Calculated properties

formula  space group  case  measured  functional  remark  result
AlIn₂O₆Sc  C2/m, monoclinic  -  -  PBEsol  -  volume 11.0 Å³/atom
AlCu₂Nb₃  P4/mmm, tetragonal  -  -  PET-OMat-S (machine-learned potential)  -  volume 15.7 Å³/atom
BrCl₃Hf  Pmn2₁, orthorhombic  -  -  rVV10  without LO-TO splitting  highest zone-center phonon 376 cm-1
Ag3CuIn2  Pm  +2.25% shear strain between [001] and [010]  -  PBEsol  without LO-TO splitting  highest zone-center phonon 181 cm-1
GaHf₂N  R-3m, rhombohedral  -  -  r2SCAN+D3(BJ)-ATM  -  volume 15.2 Å³/atom
InNb₂  I4/mmm, tetragonal  -  -  r2SCAN+SOC  -  density of states within about 0.2 eV of the Fermi level 0.752 states/eV per atom; mean Fermi velocity 3.673 10⁵ m/s
Ag3Ga  Pm-3m  +1.6% biaxial strain in the (111) plane, other dimensions held  -  rSCAN  -  density of states within about 0.2 eV of the Fermi level 0.311 states/eV per atom; mean Fermi velocity 11.66 10⁵ m/s
Lu2AlSi2  Immm  -  -  PET-OMat-S (machine-learned potential)  -  lowest optical phonon at the zone centre (negative if imaginary) 94.20 cm⁻¹
O₅RbSr₂Ta  Immm, orthorhombic  -  -  PET-OMat-S (machine-learned potential)  -  lowest optical phonon at the zone centre (negative if imaginary) 67.91 cm⁻¹; mean lattice thermal conductivity at 300 K 3.386 W/(m K); mean lattice thermal conductivity at 300 K with a single isotope of each element 3.394 W/(m K)
Cu₂HgSe₂SnTe₂  Fmm2, orthorhombic  -  -  PBEsol  -  volume 26.8 Å³/atom
O₆Pd₂Zr  P-31m, trigonal  -  -  vdW-DF-cx  -  volume 11.3 Å³/atom
Ag₂MgSe₄Si  I-42m, tetragonal  -  -  PBEsol  -  elastic constant C33 70.02 GPa; elastic constant C44 19.78 GPa; Poisson's ratio (Hill average) 0.380; longitudinal speed of sound in a polycrystal 3.932 km/s; transverse speed of sound in a polycrystal 1.729 km/s; elastic Debye temperature 199.9 K
hcp Ag  P63/mmc  +6.75% shear strain between [0001] and [11-20]  unstrained Ag (Fm-3m): band gap = 0 eV (a metal, no gap)  PBEsol  -  computed band gap 0.00 eV
Pb₂Se₂TeZn  P-3m1, trigonal  cell parameters taken from Pb₂CdSe₂Te  -  WC  -  computed band gap 0.00 eV
Al₄As₄BSb  Imm2, orthorhombic  -  -  LDA  doubtful  electron effective mass 0.24 m_e
K₂SSbScTe₃  Pm, monoclinic  -1.2% strain applied along the [001] axis  -  HSEsol  -  computed band gap 1.87 eV